{"compound": "cubic MgAu2In", "space_group": "#225", "method": "DFT-PBE", "formation energy [eV/atom]": -0.4}
{"compound": "triclinic PtRuF8", "space_group": "#2", "method": "DFT-r2SCAN", "calculated band gap [eV]": 0.9}
{"compound": "tetragonal Cs2CdHf2O6", "space_group": "#139", "method": "DFT-HSE06", "calculated least direct gap [eV]": 4.32, "density [g/cm³]": 6.96, "energy above competing phases [meV/atom]": 69}
{"compound": "trigonal Li3NiO3", "space_group": "#149", "method": "DFT-r2SCAN", "density [g/cm³]": 3.57, "energy above competing phases [meV/atom]": 158, "cohesive energy [eV/atom]": 4.14}
{"compound": "orthorhombic LuAgOSe", "space_group": "#73", "method": "r²SCAN+rVV10", "density [g/cm³]": 8.97, "energy above competing phases [meV/atom]": 45, "cohesive energy [eV/atom]": 5.46}
{"compound": "orthorhombic Ta4NbB4", "space_group": "#71", "method": "DFT-PBE", "volume [Å³/atom]": 12}
{"compound": "orthorhombic LiBaSF", "space_group": "#63", "method": "DFT-HSE06", "net magnetic moment [μB/atom]": 0.0}
{"compound": "triclinic CrTiO3", "space_group": "#2", "method": "r²SCAN+rVV10", "calculated band gap [eV]": 0.3}
{"compound": "rhombohedral Y2Fe11Si6", "space_group": "#166", "method": "DFT-r2SCAN", "formation energy [eV/atom]": -0.3}
{"compound": "orthorhombic TiGeSi", "space_group": "#63", "method": "DFT-PBE", "formation energy [eV/atom]": -0.5}
{"compound": "cubic NaFeAlH6", "space_group": "#216", "method": "DFT-r2SCAN", "net magnetic moment [μB/atom]": 0.0}
{"compound": "orthorhombic YMnGe", "space_group": "#62", "method": "DFT-r2SCAN", "formation energy [eV/atom]": -0.7}
{"compound": "Cs2AuIF8", "space_group": "Immm", "method": "DFT-r2SCAN", "formation energy [eV/atom]": -2.0}
{"compound": "monoclinic Li3Co5O8", "space_group": "#10", "method": "r²SCAN+U", "calculated band gap [eV]": 1.7}
{"compound": "orthorhombic calcium manganite", "experiment": "formation enthalpy -1238 kJ/mol, or -2.566 eV/atom (powder)", "method": "r²SCAN+U", "formation energy [eV/atom]": -2.5}
{"compound": "tetragonal lead(II) oxide", "space_group": "#129", "experiment": "band gap 1.9 eV (tetragonal, indirect)", "method": "an optimally tuned hybrid with spin-orbit coupling", "calculated band gap [eV]": 2.4}
{"compound": "cubic Ni4RhTe4", "space_group": "#225", "method": "DFT-PBEsol", "net magnetic moment [μB/atom]": 0.0}
{"compound": "K2Fe6O11", "space_group": "P1", "method": "DFT-r2SCAN", "formation energy [eV/atom]": -1.6}
{"compound": "defect chalcopyrite zinc indium selenide", "system": "against: water", "experiment": "band gap 1.82 eV", "method": "DD-RSH-CAM", "calculated band gap by DD-RSH-CAM [eV]": 2.40}
{"compound": "monoclinic AgCO3", "space_group": "#15", "method": "rev-vdW-DF2", "net magnetic moment [μB/atom]": 0.0}
{"compound": "triclinic P3O2Cl2F9", "space_group": "#1", "method": "r²SCAN+D4", "net magnetic moment [μB/atom]": 0.0}
{"compound": "orthorhombic Rb2CoO3", "space_group": "#63", "method": "DFT-r2SCAN", "density [g/cm³]": 3.88, "cohesive energy [eV/atom]": 3.91}
{"compound": "orthorhombic Hf2Zr2In", "space_group": "#65", "method": "DFT-r2SCAN", "net magnetic moment [μB/atom]": 0.0}
{"compound": "orthorhombic GeNCl", "space_group": "#29", "method": "DFT-r2SCAN", "electronic permittivity by r2SCAN": 3.32}